Calculated properties

With MACE-MPA-0 (machine-learned potential), we obtain for ZnAl2ZrN4 (space group Pm, #6) (at 3 GPa) a V/N of 12 Å^3/atom. Calculations on LuYAl2O6 (space group I-42m, #121) with PBEsol yield a V/N of 10 Å^3/atom. With MACE-MPA-0 (machine-learned potential), we obtain for RuCo2PdSi8 (space group P4/mmm, #123) a V/N of 14 Å^3/atom. With PBEsol+D3(BJ), we obtain for GaBP2 (space group P-4m2, #115) a V/N of 15 Å^3/atom. With PBEsol, we obtain for FeCo2Ni4Au (space group Pmm2, #25) (+1% biaxial strain in the (100) plane) a V/N of 11 Å^3/atom. As measured, Li2Si2O5 (Ccc2) has a volume of 11.23 Å³/atom (293 K, diffraction). Calculations on Li2Si2O5 (space group I41/a) with PBEsol yield a V/N of 15 Å^3/atom. In the lab, Zr3GeO8 (I-42m) shows a volume of 10.91 Å³/atom (diffraction). Calculations on Zr3GeO8 (space group I-42m, #121) with PET-OMat-S (machine-learned potential) yield a V/N of 11 Å^3/atom. Calculations on ZrSi3O8 (space group Immm, #71) with r²SCAN yield a V/N of 9 Å^3/atom. With r²SCAN, we obtain for CaZnAsF (space group P-6m2, #187) (at 6 GPa) a V/N of 22 Å^3/atom. With PBE, we obtain for Ge2SiC (space group Pmm2, #25) a V/N of 16 Å^3/atom. Calculations on AgCu2Al (space group Imm2, #44) (-1.6% uniaxial strain along [001]) with PBEsol yield a V/N of 13 Å^3/atom. Calculations on CsCl-type MgLi with PBEsol yield a V/N of 20 Å^3/atom. Calculations on ordered In0.5Ga0.5S0.25Se0.75 (space group P3m1, #156) (-1% biaxial strain in the (0001) plane) with PET-MAD-S 1.6+D3(BJ) (machine-learned potential) yield a V/N of 26 Å^3/atom. Calculations on ordered MnHf0.5Ti0.5O3 (space group R3, #146) (+0.5% biaxial strain in the (0001) plane) with LDA yield a V/N of 11 Å^3/atom. Calculations on Co4Al3Fe (space group Im-3m, #229) with SevenNet-0 (machine-learned potential) yield a V/N of 12 Å^3/atom. Calculations on SrAuAs (space group P6_3/mmc, #194) with vdW-DF-C09 yield a V/N of 24 Å^3/atom.